Computed values

- ThMn$_{2}$Si$_{2}$ in I4/mmm, FM configuration: DFT (r2SCAN) (remark: doubtful) V/N 17 Å3/atom [experimental value: ThMn2Si2 (I4/mmm): volume 16.97 Å³/atom (diffraction)]
- Co$_{2}$NiAl$_{5}$ in R$\bar{3}$m, P = 3 GPa: PBEsol+DMFT calculated E$_{gap}$ 0.0 eV
- FeCo$_{3}$N in Pm$\bar{3}$m, -1.2% strain applied along the [110] axis: DFT-PBEsol density of electronic states g(E) within roughly 0.2 eV on either side of the Fermi level 0.806 states/eV per atom, spin polarisation of the electronic states near the Fermi level -68.26 %, max. atomic spin moment m$_{s}$ 3.032 μ_B, magnetocrystalline anisotropy energy (MAE, easy axis positive) -0.005 meV atom⁻¹, MAE density (easy axis if positive) -0.075 MJ/m³, orbital magnetic moment of the most magnetic element 0.078 μ_B
- ordered Mo$_{0.25}$W$_{0.75}$Te$_{2}$ in Imm2, +2% biaxial strain parallel to (010), zero out-of-plane strain: r2SCAN+rVV10 (remark: doubtful: two programs disagree under rev-vdW-DF2) strain energy 9.961 meV atom⁻¹
- ZrW$_{2}$VC$_{4}$ in C2/m: DFT (r2SCAN) density of electronic states g(E) within roughly 0.2 eV on either side of the Fermi level 0.375 states/eV per atom
- C6Cl6 in P21/c: optB88-vdW calculated E$_{gap}$ 3.4 eV
- SrHg$_{4}$Ge$_{3}$ in P4/mmm: PBEsol+D3(BJ) V/N 23 Å3/atom
- BaFeS$_{2}$O$_{8}$ in P$\bar{3}$m1, -0.75% strain applied along the [0001] axis: DFT (r2SCAN) net spin moment 0.3 μ_B/atom
- Cs$_{2}$KInF$_{4}$ in Cm: SevenNet-0 (machine-learned potential) V/N 26 Å3/atom
- H4CoO2Br2 in C2/m: DFT-PBEsol (remark: doubtful: the cells may differ in a second way, such as a distortion that only some of them made, so their differences needn't come from the stated change) V/N 14 Å3/atom
- NaCuMnSe2 in Cm, +0.8% biaxial strain in the (001) plane: DFT-PBEsol net spin moment 0.0 μ_B/atom
- RbPtO6I in P-31c: OFR2 (remark: doubtful) hole effective mass m$_{h}$* harmonically averaged over directions 5.437 m_e